Computed values

crystal & symmetry & system & theory & remark & result & experimental value \\
\hline
VW$_{2}$CN$_{2}$ & P-6m2 & Zr atom occupying a W lattice site, 1 in 8 & TASK & - & density of states within about 0.4 eV of the Fermi level 0.203 states/eV per atom & - \\
strontium palladium zinc silicide (Sr$_{2}$Pd$_{3}$ZnSi$_{4}$) & C222 & Ni atom occupying a Pd lattice site (4-fold site), 1 in 9 & r2SCAN & - & substitution energy 0.75 eV & - \\
Sr-Sc-Pd-Al compound SrScPd$_{2}$Al & I-4m2 & - & MVS & - & density of states within about 0.4 eV of the Fermi level 0.679 states/eV per atom & - \\
ordered SiS$_{1.5}$Se$_{0.5}$ & Cm & O atom occupying a S lattice site (site 1 of 3), 16.7% O & HSE06+D3 & - & lattice constant a 11.87 Å; lattice constant b 5.468 Å; lattice constant c 5.586 Å; mean distance from the doped site to its 2 nearest neighbours 1.661 Å; change in volume per atom -2.536 % & - \\
Sc2FeAl4Ge2 & I4/mmm & (100) surface, 4.0 Å film & EV93 & - & density of states within about 0.2 eV of the Fermi level 0.450 states/eV per atom; spin polarisation near the Fermi level 6.77 %; largest spin moment on one atom 2.126 μB & - \\
Ti-Rh-Co-Sn compound TiRhCoSn & F-43m & (110) facet, 8.7 Å film & PBEsol & not the ground state & net moment 0.07 μB per atom & - \\
strontium tin oxide (Sr$_{2}$SnO$_{4}$) & Cmce & Sc atom occupying a Sn lattice site, 16.7% Sc & HISS & - & computed widest gap near the Fermi level 4.628 eV; computed gap between filled and empty levels 1.267 eV; net spin moment of the cell 1 μB; largest spin moment on one atom 0.447 μB & undoped Sr2SnO4 (Cmce): optical gap = 4.6 eV (roughly, at an unstated temperature, by optical absorption) \\
HfTiNiSi2 & I-4m2 & - & r²SCAN+rVV10 & - & energy of formation -0.55 eV per atom & - \\
barium strontium sulfide (Ba$_{2}$SrS$_{3}$) & P-3m1 & Y atom occupying a Ba lattice site, 1 in 18 & optB88-vdW & doubtful & substitution energy 0.77 eV & - \\
Nb2Au & P4/nmm & - & PET-MAD-S 1.6 (machine-learned potential) & - & volume 17.9 Å³ per atom & - \\
ordered Cd$_{0.5}$Zn$_{0.5}$S$_{0.75}$Se$_{0.25}$ & Amm2 & Hg atom occupying a Zn lattice site, 1 in 8 & HSE12 & - & computed widest gap near the Fermi level 2.240 eV; computed gap between filled and empty levels 2.240 eV & - \\
ordered In$_{0.5}$Ga$_{1.5}$NSb(11-20) slab & R3m & 3.8 Å film & r2SCAN & - & surface energy 0.09 J/m² & - \\